Computed values

4H-CdTe; r2SCAN; atomic volume: 35 Å^3/atom; vs observed: CdTe (F-43m): volume = 34.01 Å³/atom (diffraction)
NiAsO₃ (#1); r²SCAN+U; atomic volume: 12 Å^3/atom
Cd₂ZnTe₂Se (#8); r2SCAN; atomic volume: 31 Å^3/atom
Cu₂BeSnTe₄ (#121); r²SCAN+rVV10; atomic volume: 27 Å^3/atom
Pd₄Se (#114); r2SCAN; atomic volume: 16 Å^3/atom
MgTaRu₂ (#225); r2SCAN; atomic volume: 15 Å^3/atom
Ca₂P₆O₁₇ (#4); r2SCAN; atomic volume: 13 Å^3/atom
MgTi5O11 (Cmc21); r2SCAN; atomic volume: 12 Å^3/atom
Ga3AlN4 (Pmn21); r2SCAN; atomic volume: 11 Å^3/atom
Cu₂CdSnSe₂S₂ (#5); HSE06; atomic volume: 23 Å^3/atom
Li₃CrV₂O₆ (#12); r²SCAN+U; atomic volume: 9 Å^3/atom
LiSrGe₂ (#62); r2SCAN; atomic volume: 23 Å^3/atom
MnAl₂Si (#194); r2SCAN; atomic volume: 14 Å^3/atom
Ta₂Te₃ (#12); optB86b-vdW; atomic volume: 26 Å^3/atom; vs observed: volume = 25.83 Å³/atom (diffraction)
In₇Bi (#225); r2SCAN; atomic volume: 27 Å^3/atom
CdZn₃Te₄ (#215); HSE06; atomic volume: 31 Å^3/atom
PuHg₈ (#139); r2SCAN; atomic volume: 25 Å^3/atom
BeSO₄ (#82); r2SCAN; atomic volume: 12 Å^3/atom; vs observed: volume = 11.59 Å³/atom (diffraction)
Sr₃Ge₂O₇ (#139); r2SCAN; atomic volume: 12 Å^3/atom
TiTa₂C (#65); r2SCAN; atomic volume: 15 Å^3/atom
tetragonal beta-Bi₂O₃; r²SCAN+rVV10; atomic volume: 17 Å^3/atom; vs observed: volume = 16.88 Å³/atom (diffraction)
Hf₄N₃ (#166); PBEsol; atomic volume: 13 Å^3/atom
SrLuCuS3 (Cmcm); r2SCAN; atomic volume: 21 Å^3/atom; vs observed: volume = 21.15 Å³/atom (298 K, diffraction)
Sr2Mn(CO3)F5 (P21/c); r²SCAN+U; atomic volume: 13 Å^3/atom